CoNiSi4 (cobalt nickel silicide) in No. 129 | DFT (PBEsol) | a-axis lattice constant: 3.773 Å | c lattice constant: 10.74 Å | crystal density: 4.993 g/cm3 | average nearest-neighbour interatomic distance: 2.297 Å | minimum first-shell coordination distance d_min of Ni: 2.307 Å | longest Ni–X distance (X = first-shell neighbor): 2.349 Å
Cu1 Ga1 S1 Se1 in No. 9, at 8 gigapascals | r2SCANh | calculated minimum direct energy gap: 2.083 eV [lab value: Cu1 Ga1 S1 Se1 (I-42d) at ambient pressure: optical gap 1.92 eV (absorption)]
ZrNbW2N4 (zirconium niobium tungsten nitride) in No. 25, (001) in-plane biaxial strain of -1.5% | PET-OMat-S (machine-learned potential) | average volume per atom: 10.6 A^3/atom
Ru2B3 (ruthenium boride) in No. 194, (0001) in-plane biaxial strain of -0.5% | DFT (PBEsol) | relative change in the (0001) interplanar spacing: 0.208 %
CoNiSn2 in Pnnm | DFT (PBEsol) | electronic DOS in a window of about ±0.2 eV centered on the Fermi energy: 0.585 states/eV per atom
Ga5Al3Se8 (gallium aluminum selenide) in No. 156, +2% biaxial (0001) strain at constant perpendicular cell length | PBE+D3(BJ) (remark: without LO-TO splitting) | top zone-centre optical mode: 401 cm^-1
cadmium pyrophosphate (Cd2P2O7) in No. 12 | DFT (PBE) | electron effective mass: 0.40 mₑ
Nb1 Re1 S2 Se2 in No. 187 | DFT (PBEsol) | electronic DOS in a window of about ±0.2 eV centered on the Fermi energy: 0.703 states/eV per atom
tantalum phosphide (TaP) in No. 109 | DFT (PBE) | average volume per atom: 15.9 A^3/atom
IrNiSi2 (iridium nickel silicide) in No. 26 | DFT (PBE) | E_f: -0.60 eV per atom
Pb2 Se1 Te1 in No. 166 | B3LYP | calculated electronic band gap: 1.60 eV [lab value: PbSe0.5Te0.5 (alloy, Fm-3m): band gap 0.3 eV (300 K, optical gap)]
Hf2Ni2Sn intermetallic in No. 127 | DFT (PBE) | average volume per atom: 17.0 A^3/atom
Mn4 Pb1 Se1 Te4 in No. 160 | MACE-MPA-0 (machine-learned potential) | average volume per atom: 33.7 A^3/atom
cubic lead titanate | DFT (PBE) | K0: 173 GPa [lab value: PbTiO3 (tetragonal perovskite, P4mm): bulk modulus 85.7 GPa (X-ray diffraction)]
Ga2TeSe in R3m | MACE-MPA-0+D3(BJ) (machine-learned potential) | average volume per atom: 27.0 A^3/atom
C6 Si5 Sn1 in No. 5, (100) in-plane biaxial strain of +0.8% | HSE06@PBE | calculated minimum direct energy gap: 2.348 eV
RhNi5Cu2Al8 in Cmmm | PET-OMat-S (machine-learned potential) | minimum optical phonon frequency ω_min at the Γ point (imaginary modes negative): 57.61 cm^-1
Mn2FeNi in P4/mmm | MEAM (force field) (remark: without LO-TO splitting) | top zone-centre optical mode: 303 cm^-1
K2PtSeS in Pmmm, -2.4% biaxial strain in the (001) plane | DFT-LDA | calculated electronic band gap: 0.86 eV
InSbSeTe2, sheet | HSE06 hybrid DFT | calculated minimum direct energy gap: 1.395 eV
TaRuZn2 intermetallic in No. 225 | r2SCAN meta-GGA | calculated electronic band gap: 0.00 eV
WAl in Cmmm | DFT (PBE) | electronic DOS in a window of about ±0.2 eV centered on the Fermi energy: 0.484 states/eV per atom | average Fermi velocity: 6.879 10⁵ m/s
FeCoNi intermetallic in No. 38, (001) in-plane biaxial strain of -3% | DFT (PBEsol) | magnetic moment: 1.50 Bohr magnetons per atom [lab value: unstrained Fe0.333Co0.333Ni0.333 (alloy, Fm-3m): saturation moment per atom 1.702 μB (5 K, SQUID magnetometry)]
orthorhombic barium titanate, (010) in-plane biaxial strain of +0.75% | DFT (PBEsol) (remark: doubtful) | mh* (harmonic average over directions): 1.209 mₑ
Hf1 S1 Se1 in No. 12 | r2SCAN+D3(BJ) | calculated electronic band gap: 0.90 eV
Al1 P2 Sb1 in No. 115 | DFT (PBE) | electronic DOS in a window of about ±0.2 eV centered on the Fermi energy: 0.340 states/eV per atom | average Fermi velocity: 4.869 10⁵ m/s
Cd1 S1 Se1 Zn1 in No. 156 | RPBE | average volume per atom: 25.7 A^3/atom
α-aluminum hydride, uniaxial [0001] strain of +2%, laterally clamped | DFT-LDA | electron effective mass: 0.30 mₑ
Ge3S5Se in P3m1 | optB88-vdW | calculated electronic band gap: 0.00 eV
MnFe3 intermetallic in No. 123, (110) in-plane biaxial strain of +2% | RPBE | magnetic moment: 1.96 Bohr magnetons per atom
Ga2 S1 Se1 in No. 156, +2% strain applied along the [11-20] axis | PBE+D3(BJ) | calculated electronic band gap: 0.81 eV
Cd3 Hg3 S5 Se1 in No. 156 | PET-OMAD-S (machine-learned potential) | K0: 57 GPa